At the PET-OMat-S (machine-learned potential) level, NaLaIn2I6 (R3) shows an elastic constant C44 of 4.78 GPa, a Voigt-Reuss-Hill Poisson ratio ν_VRH of 0.343, a polycrystalline P-wave velocity of 1.981 km/s, a polycrystalline shear wave velocity of 0.968 km/s and a Θ_D (elastic) of 89.80 K.

According to vdW-DF-cx, SbInO3 (Pnma) (remark: doubtful: it includes the strain energy of another functional's geometry) has a formation enthalpy of -1.50 eV per atom.

At the HSE06 level, ordered In0.4Al0.6As0.6Sb0.4 (Imm2) shows an average volume per atom of 27.4 Å3/atom.

At the LDA level, LiGeN (Pnma) shows an average volume per atom of 23.0 Å3/atom.

According to rVV10, C4H10N2O4 (P2_12_12_1) (under 2 GPa pressure) has an average volume per atom of 7.5 Å3/atom. As measured, C4H10N2O4 (P212121) at ambient pressure has a volume of 8.11 Å³/atom (diffraction).

At the r²SCAN level, SrB2S4 (I4/m) shows an incompressibility of 34 GPa.

According to r²SCAN, Nb4P5 (niobium phosphide) (I4/m) ((001) biaxial strain, ε = +1%) has a lattice constant a of 7.945 angstrom, a cell length c of 4.974 angstrom, a ρ_calc of 5.569 g/cc, an average nearest-neighbor distance ⟨d_NN⟩ of 2.497 angstrom, a distance from niobium to the closest atom in its first coordination shell of 2.495 angstrom and a distance from niobium to the furthest atom in its first coordination sphere of 2.652 angstrom.

According to PET-OMat-S (machine-learned potential), AgCuZnSnSe4 (P1) has a formation enthalpy of -0.38 eV per atom.

At the r²SCAN level, NbVO4 (niobium vanadium oxide) (Pmc2_1) shows an incompressibility of 97 GPa.

According to PBEsol+DMFT, CoS2O7 (P-1) has a largest long-lived d-shell local moment in the paramagnetic state of 2.865 μB and a maximum equal-time d-shell moment of 2.889 μB.

At the WC level, AlMoN2 (aluminum molybdenum nitride) (P-3m1) shows an average DOS within approximately ±0.2 eV of the Fermi level of 0.288 states/eV per atom and a Fermi-surface average of v_F of 6.166 10⁵ m/s.

According to HSE06, FeNiMn2O6 (R3) (remark: not the ground state) has a net magnetic moment μ of 1.20 μ_B/atom.

According to HSE06+D3(BJ), C14H10As4 (P-1) has a computed lowest direct band-gap energy E_dir of 1.646 eV.

At the LDA level, SnTe2 (tin telluride) (R-3m) shows an average DOS within approximately ±0.2 eV of the Fermi level of 0.527 states/eV per atom.

According to PBEsol, intermetallic PdAg2Cu3Sn6 (P3m1) (+2% strain along [0001], no Poisson relaxation) has an average DOS within approximately ±0.4 eV of the Fermi level of 0.367 states/eV per atom, an energy difference ΔE with respect to the unstrained lattice of 3.166 meV/atom and a tension-positive uniaxial stress of 2.713 GPa.

According to PBEsol, MgCd3Hg2Te6 (C2) has an average volume per atom of 34.3 Å3/atom.

At the HSE06 level, Li10Zn4O9 (lithium zinc oxide) (P4_2/nmc) ((001) biaxial strain, ε = +0.5%) shows a computed bandgap of 4.12 eV.

At the BEEF-vdW level, Ba3Ni2O5 (barium nickel oxide) (Cmmm) (fixed Sr3Ni2O5 cell) shows an average DOS within approximately ±0.2 eV of the Fermi level of 0.626 states/eV per atom, a spin polarization near E_F of -23.12 % and a maximum atom-resolved spin moment of 0.152 μB.

At the LDA level, Sr2NiO2Cl2 (I4/mmm) (nonmagnetic calculation) shows an average DOS within approximately ±0.4 eV of the Fermi level of 0.635 states/eV per atom.

According to SevenNet-0 (machine-learned potential), Mg2KAlTe4 (magnesium potassium aluminum telluride) (I-42m) (remark: doubtful: it relaxed to a cell whose proportions differ from the given one's by over 8%) has a formation enthalpy of -0.80 eV per atom.

According to r²SCAN, Mg3Y4Ag (P4/mmm) (-1.5% biaxial strain in the (110) plane) has an ε_⊥ (normal to the (110) plane) of 0.789 %.

According to WC, ZnPb3S3Se (R3m) (remark: doubtful: it includes the strain energy of another functional's geometry) has a formation enthalpy of -0.55 eV per atom.

According to r²SCAN, ordered Mn8Si0.5Ge0.5 (C2/m) has a lattice constant a of 8.203 angstrom, a cell parameter along the b axis of 7.422 angstrom, a cell length c of 6.992 angstrom, a ρ_calc of 8.448 g/cc, an average nearest-neighbor distance ⟨d_NN⟩ of 2.366 angstrom and a lattice angle β of the conventional cell of 115.2 deg.

At the LAK level, RuRhAl4 (Cmmm) shows an average DOS within approximately ±0.2 eV of the Fermi level of 0.507 states/eV per atom.

At the LDA level, Kr (Fm-3m) shows an average volume per atom of 37.8 Å3/atom.

According to PBEsol, intermetallic TaMoCo (P3m1) has an average volume per atom of 14.6 Å3/atom.

At the vdW-DF-C09 level, ordered Sr0.25Ca0.75Po (Pm-3m) shows a lowest zone-centre optic mode frequency (negative when imaginary) of 37.14 cm⁻¹.

According to PBEsol, Co6BGa2 (P-62m) has a ρ_calc of 8.802 g/cc, an average nearest-neighbor distance ⟨d_NN⟩ of 2.238 angstrom, a lattice constant a of 6.404 angstrom, a cell length c of 2.676 angstrom and a mean Ga-site bond distance (CN = 11) of 2.488 angstrom.

According to SG4, B4N2PAs (Pmm2) has a reflectance (589 nm) of 32.30 %, a refractive index n (λ = 589 nm) of 3.202, an imaginary part of the refractive index at 589 nm of 1.124, a refractive index n (λ = 193 nm) of 2.267 and an imaginary part of the refractive index at 193 nm of 0.792.

According to BEEF-vdW, Fe3Cu (Pm-3m) has an average DOS within approximately ±0.2 eV of the Fermi level of 1.050 states/eV per atom, a Fermi-surface average of v_F of 2.556 10⁵ m/s, a spin polarization near E_F of -66.52 % and a maximum atom-resolved spin moment of 2.583 μB.

According to SG4, BaSrRhGe (barium strontium rhodium germanide) (R3m) ((0001) biaxial strain, ε = -1%) has an average volume per atom of 33.5 Å3/atom.

At the SevenNet-0 (machine-learned potential) level, MgSb2O6 (P-421m) shows a lowest zone-centre optic mode frequency (negative when imaginary) of 97.85 cm⁻¹.